DFT results

r2SCAN+U and HSE06 predicts that SnMnNi2O6 (space group R3) has a static dielectric constant κ of 12.7.
r2SCAN+U+rVV10 and HSE06 gives Fe3(SO4)2(OH)5·2H2O (space group P1) a static dielectric constant κ of 8.4.
r2SCAN+U and HSE06 predicts that β-VBaSi2O7 has a static dielectric constant κ of 10.8.
PBEsol+U gives FeBaF4 (space group Cmc21) a static dielectric constant κ of 11.7.
r2SCAN and r2SCAN+rVV10 predicts that Ca2Sb2S5 (space group P21/c) has a static dielectric constant κ of 15.1.
r2SCAN predicts that Pb3Li14Cs2O14 (space group Immm) has a static dielectric constant κ of 10.6.
r2SCAN+U and HSE06 gives InFeBa2O5 (space group Imma) a static dielectric constant κ of 16.5.
Experiment gives Gd2O3 (cubic, Ia-3) a static permittivity of 13.6 (bulk value). r2SCAN and HSE06 gives monoclinic gadolinia (space group C2/m) a static dielectric constant κ of 24.3.
r2SCAN predicts that rippite (NbKSi2O7) has a static dielectric constant κ of 9.3.
r2SCAN+U and PBEsol+U gives MnCu2YSr2O7 (space group Ima2) a static dielectric constant κ of 17.8.
r2SCAN and r2SCAN+rVV10 gives Al4ZnS7 (space group Pmn21) a static dielectric constant κ of 6.3.
r2SCAN gives Tm2OS2 (space group P21/c) a static dielectric constant κ of 16.4.
r2SCAN and r2SCAN+rVV10 predicts that Cs2S5 (space group P212121) has a static dielectric constant κ of 6.1.
r2SCAN predicts that zinc succinate (space group C2) has a static dielectric constant κ of 3.9.
r2SCAN and r2SCAN+rVV10 predicts that CaAs2S4 (space group P1) has a static dielectric constant κ of 20.2.
r2SCAN predicts that KYSiS4 (space group P21) has a static dielectric constant κ of 9.3.
Measurements on MgMoO4 (C2/m) find a static permittivity of 7 (polycrystal, microwave measurement). r2SCAN predicts that wolframite-type MgMoO4 (space group P2/c) has a static dielectric constant κ of 14.5.
r2SCAN predicts that chalcopyrite zinc germanium arsenide (space group I-42d) has a static dielectric constant κ of 15.1.
r2SCAN+U and HSE06 gives MoSnSr2O6 (space group P21/c) a static dielectric constant κ of 18.6.
r2SCAN gives NdAsO4 (space group P21/c) a static dielectric constant κ of 12.0.
r2SCAN+U and HSE06 predicts that Co2V2O11Se2 (space group P21/m) has a static dielectric constant κ of 9.5.
r2SCAN+U and HSE06 predicts that YFeO3 (space group P63/mmc) has a static dielectric constant κ of 20.5.
r2SCAN gives PdBaNaH3 (space group P63/mmc) a static dielectric constant κ of 14.2.
r2SCAN predicts that Sn2Be2As3P (space group C2) has a static dielectric constant κ of 12.9.